Calculated properties

At the r2SCAN level, the Cd_Al defect in trigonal intermetallic InAl2 (P-3m1, trigonal) (1 out of 18) shows a unit-cell edge length a of 3.031 Å, a c lattice constant of 7.440 Å, an average nearest-neighbor distance at the 12-coordinate dopant site of 3.068 Å and a relative change in volume per atom of 1.591 %. At the PBEsol level, orthorhombic intermetallic Ca3Ag2Zn (Cmmm, orthorhombic) shows a unit-cell edge length a of 5.104 Å, a b-axis length of 15.34 Å, a c lattice constant of 3.668 Å, a mass per unit volume of 4.641 g/cc, a ⟨dNN⟩ of 3.139 Å and a smallest interatomic separation of 3.136 Å. At the r2SCAN level, MnNi4Ge (C2/m) shows a unit-cell edge length a of 8.036 Å, a b-axis length of 3.474 Å, a c lattice constant of 5.142 Å, a mass per unit volume of 8.814 g/cc, a ⟨dNN⟩ of 2.496 Å and a conventional unit cell angle β of 108.0 degrees. At the r2SCAN+D3(BJ) level, trigonal HfSnS3Se (P3m1, trigonal) shows a unit-cell edge length a of 3.680 Å and a c lattice constant of 24.16 Å. According to r2SCAN, Mg substituting for Ca (next to 8 Au, 4 Bi and 2 Ca) in Ca2Au3Bi (P6/mmm) (12.5% Mg) (remark: doubtful: differences from other cells or methods may come from unequal k-meshes, smearings or other settings) has a unit-cell edge length a of 9.617 Å and a c lattice constant of 3.595 Å. At the r2SCAN level, orthorhombic TiPd martensite shows a unit-cell edge length a of 4.566 Å, a b-axis length of 2.774 Å and a c lattice constant of 4.874 Å. In the lab, it shows a = 4.56 Å (powder, X-ray diffraction, on the paper's own axes). According to PBEsol, a (0001) thin film of intermetallic Fe7Ni2 (thickness ≈ 7 Å, indexed as {111} in the underlying cubic cell) has a unit-cell edge length a of 3.982 Å, a ⟨dNN⟩ of 2.319 Å and a thickness between the outermost atoms of 6.141 Å. According to r2SCAN, Zn substituting for In (site 1 of 5) in In5GaP5As (Cm) (1 in 15) has a unit-cell edge length a of 15.33 Å, a b-axis length of 4.096 Å, a c lattice constant of 9.847 Å, an average nearest-neighbor distance at the 4-coordinate dopant site of 2.389 Å and a relative change in volume per atom of -1.532 %. At the r2SCAN level, the K_La defect in cubic La2Sn2O7 (lanthanum stannate) (Fd-3m, cubic) (1 out of 8) shows a unit-cell edge length a of 10.76 Å, an average nearest-neighbor distance at the 8-coordinate dopant site of 2.720 Å and a relative change in volume per atom of 0.878 %. At the r2SCAN level, monoclinic intermetallic Ru5Pt7 (Cm, monoclinic) shows a unit-cell edge length a of 11.66 Å, a b-axis length of 3.843 Å and a c lattice constant of 8.697 Å. At the HSE06 level, the Fe_Mg defect in triclinic magnesium gold fluoride MgAuF5 (P-1, triclinic) (1 out of 4) shows a unit-cell edge length a of 3.829 Å, a b-axis length of 5.177 Å, a c lattice constant of 5.467 Å, an average nearest-neighbor distance at the 6-coordinate dopant site of 1.944 Å and a relative change in volume per atom of 0.836 %. At the r2SCAN level, the Si_In defect in monoclinic rubidium indium arsenide RbInAs (C2/m, monoclinic) (1 out of 12) shows a unit-cell edge length a of 11.27 Å, a b-axis length of 4.455 Å, a c lattice constant of 8.069 Å, an average nearest-neighbor distance at the 4-coordinate dopant site of 2.575 Å and a relative change in volume per atom of -0.356 %. At the r2SCAN level, the P_Te defect (site 2 of 2) in monoclinic Y4SiSbTe2 (P2/m, monoclinic) (doped with 12.5% phosphorus) shows a unit-cell edge length a of 7.457 Å, a b-axis length of 4.292 Å, a c lattice constant of 7.486 Å, an average nearest-neighbor distance at the 6-coordinate dopant site of 2.996 Å and a relative change in volume per atom of -1.424 %. At the r2SCAN level, rhombohedral cadmium zinc telluride Cd2Zn5Te7 (R3m, rhombohedral) shows a unit-cell edge length a of 4.403 Å and a c lattice constant of 76.03 Å. According to PBEsol, Ru substituting for Co (site 3 of 4) in Ir3Co4 (R3m) (6.25% Ru) has a unit-cell edge length a of 2.624 Å, a c lattice constant of 43.48 Å, an average nearest-neighbor distance at the 12-coordinate dopant site of 2.594 Å and a relative change in volume per atom of 0.638 %. According to PBEsol, cubic intermetallic ScMnRh2 (Fm-3m, cubic) has a unit-cell edge length a of 6.175 Å, a mass per unit volume of 8.624 g/cc, a ⟨dNN⟩ of 2.674 Å and a smallest interatomic separation of 2.674 Å. According to r2SCAN, the Ti_Hf defect (12-fold site) in triclinic intermetallic Hf3Ni7 (P-1, triclinic) (doped with 16.7% titanium) has a unit-cell edge length a of 6.396 Å, a b-axis length of 6.474 Å, a c lattice constant of 7.612 Å, an average nearest-neighbor distance at the 12-coordinate dopant site of 2.648 Å and a relative change in volume per atom of -1.703 %. At the HSE06 level, tetragonal KNaWO2F4 (P4/nmm, tetragonal) shows a unit-cell edge length a of 6.045 Å and a c lattice constant of 8.316 Å. According to r2SCAN+D3(BJ), WMoS3Se (Cm) has a unit-cell edge length a of 12.69 Å, a b-axis length of 3.202 Å, a c lattice constant of 5.545 Å, a mass per unit volume of 6.776 g/cc, a ⟨dNN⟩ of 2.421 Å and a conventional unit cell angle β of 98.21 degrees. According to r2SCAN, Pt2Au (P-3m1) has a unit-cell edge length a of 2.803 Å, a c lattice constant of 7.036 Å, a mass per unit volume of 20.36 g/cc, a ⟨dNN⟩ of 2.803 Å and a smallest interatomic separation of 2.803 Å. At the r2SCAN level, Ge substituting for P (next to 1 Ga and 3 In) in In5Ga2P2As5 (Cm) (1 in 6) shows a unit-cell edge length a of 7.274 Å, a b-axis length of 4.198 Å, a c lattice constant of 24.18 Å, an average nearest-neighbor distance at the 4-coordinate dopant site of 2.541 Å and a relative change in volume per atom of 0.634 %. According to r2SCAN, ZnV2O6 (Amm2) has a unit-cell edge length a of 5.144 Å, a b-axis length of 5.380 Å and a c lattice constant of 9.646 Å. At the r2SCAN level, the I_Se defect (next to 3 Ag, 1 Bi and 2 Sb) in orthorhombic Ag2BiSbSe4 (Imma, orthorhombic) (1 out of 16) shows a unit-cell edge length a of 8.285 Å, a b-axis length of 8.281 Å, a c lattice constant of 11.65 Å, an average nearest-neighbor distance at the 6-coordinate dopant site of 3.085 Å and a relative change in volume per atom of 2.286 %. At the PBEsol level, the Ru_Sr defect (4-fold site) in orthorhombic SrHfO3 (strontium hafnate) (Cmcm, orthorhombic) (1 out of 8) shows a unit-cell edge length a of 8.061 Å, a b-axis length of 8.125 Å, a c lattice constant of 8.127 Å, an average nearest-neighbor distance at the 4-coordinate dopant site of 2.257 Å and a relative change in volume per atom of -1.512 %.